First-principles data

When Au2S (Pn-3m) is measured, the volume is 21.09 Å³/atom (diffraction). HSE06+D3 predicts that Au2S in Pn-3m has a volume of 23.9 A^3/atom. r2SCAN+U+rVV10 gives Mn2GeO5 in Cc a volume of 10.1 A^3/atom. DFT-r2SCAN predicts that potassium ruthenate in P-3m1 has a volume of 18.4 A^3/atom. When SnSe (Fm-3m) is measured, the volume is 27.27 Å³/atom (diffraction). DFT-PBE predicts that α-tin monoselenide in Pnma has a volume of 28.3 A^3/atom. r2SCAN+rVV10 gives MgH2SO4F2 in P21/m a volume of 11.3 A^3/atom. DFT-r2SCAN predicts that intermetallic FeNi6Ga in P4/mmm has a volume of 11.0 A^3/atom. Measurements on Cu3Zn(OH)6Cl2 (R-3m) find a volume of 10.54 Å³/atom (diffraction). r2SCAN+rVV10 gives Cu3Zn(OH)6Cl2 in R-3m a volume of 10.3 A^3/atom. DFT-r2SCAN predicts that SiBN2 in P21/c has a volume of 11.0 A^3/atom. When NaSbO3 (R-3) is measured, the volume is 12.92 Å³/atom (diffraction). optB86b-vdW predicts that sodium antimonate in C2/m has a volume of 13.9 A^3/atom. r2SCAN+rVV10 gives RbNi2Se2 (rubidium nickel selenide) in I4/mmm a volume of 20.7 A^3/atom. DFT-PBE predicts that Zr5Ta3C7 (zirconium tantalum carbide) in Cm has a volume of 13.0 A^3/atom. DFT-r2SCAN gives Cu4Mn3O8 (copper manganese oxide) in P2/m a volume of 12.2 A^3/atom.